First-principles data

Crystal  Space group  Case  Functional  Result  observed
tetragonal MnNaAs  No. 129  at T = 600 K  r2SCAN meta-GGA  force from third-order IFCs as % of that from second-order IFCs at classical thermal displacements 29; percentage contribution of four-phonon processes to the scattering of heat-carrying phonons 18; tunnelling contribution as a percentage of thermal conductivity 6  -
tetragonal NbNaKOF5  No. 129  -  r2SCAN meta-GGA  static k value 5  -
melilite-type Be2Pr2GeO7  -  -  r2SCAN meta-GGA  stiffness matrix element C11 275 GPa; stiffness matrix element C12 116 GPa; stiffness matrix element C13 96.9 GPa; stiffness matrix element C33 249 GPa; stiffness matrix element C44 78.2 GPa; stiffness matrix element C66 89.9 GPa  -
orthorhombic dicalcium ruthenate (Ca2RuO4)  No. 61  -  r2SCAN meta-GGA  phonon cut-off frequency ν_max 701 1/cm; highest longitudinal-optic mode frequency at the Brillouin zone centre 701 1/cm; DOS-weighted average phonon frequency ω_av 332 1/cm; Debye temperature from the first moment of the phonon density of states 637 K; maximum phonon gap 8 1/cm; phonon zero-point energy E_ZP 61.8 meV per atom  Debye temperature 400 K (orthorhombic S-Pbca layered perovskite, single crystal, calorimetric, relaxation calorimetry)
orthorhombic C8H18BrLiN2O4  No. 43  -  r2SCAN+rVV10  average phonon frequency of the Li atoms 427 1/cm; average phonon frequency of the C atoms 826 1/cm; average phonon frequency of the O atoms 477 1/cm; average phonon frequency of the N atoms 840 1/cm; average phonon frequency of the H atoms 1691 1/cm; average phonon frequency of the Br atoms 65 1/cm  -
Ca2ZnAsP  Cmc21  at 600 K  r2SCAN meta-GGA  median velocity of phonons carrying heat along the worst-conducting direction 2.1 km/s; median τ of heat-carrying phonons along the direction of lowest κ 4.5 ps  -
tetragonal lanthanum orthovanadate (LaVO4)  No. 125  at T = 300 K  r2SCAN meta-GGA  force from third-order IFCs as % of that from second-order IFCs at classical thermal displacements 15; percentage contribution of four-phonon processes to the scattering of heat-carrying phonons 4; tunnelling contribution as a percentage of thermal conductivity 6  -
orthorhombic CoWB  No. 62  p-type conduction  HSE06 + SOC  (S²σ/τ)_max at T = 900 K 0.10 ×10¹⁰ W/(m K² s)  -
monoclinic Mg2Ge2As3P  No. 5  p-type conduction  HSE06 + SOC  S at carrier concentration 1e+18 cm⁻³ and T = 900 K 648 μV K⁻¹; S at carrier concentration 1e+19 cm⁻³ and T = 900 K 452 μV K⁻¹; S at carrier concentration 1e+20 cm⁻³ and T = 900 K 270 μV K⁻¹; S at carrier concentration 1e+21 cm⁻³ and T = 900 K 125 μV K⁻¹  -
Ca2Mg5Si8O22F2  C2/m  holes  HSE06 + SOC  (S²σ/τ)_max at T = 300 K 7.4 ×10¹⁰ W/(m K² s); (S²σ/τ)_max at T = 600 K 9.1 ×10¹⁰ W/(m K² s); (S²σ/τ)_max at T = 900 K 9.7 ×10¹⁰ W/(m K² s)  -
trigonal ordered Mg0.5Cd0.5Te  No. 156  at T = 300 K  r2SCAN+rVV10  a-axis lattice thermal conductivity of a single 100 nm grain 3.1 W/m·K; b-axis lattice thermal conductivity of a single 100 nm grain 3.1 W/m·K; intragrain lattice thermal conductivity along c for a grain size of 100 nm 2.2 W/m·K  -
Nd3AgSiS7  P63  at 300 K  r2SCAN meta-GGA  median phonon mean free path for heat conduction 30 nm; median group velocity v_g of the heat carriers 2.4 km/s; thermal-conductivity-weighted median phonon lifetime 14 ps  -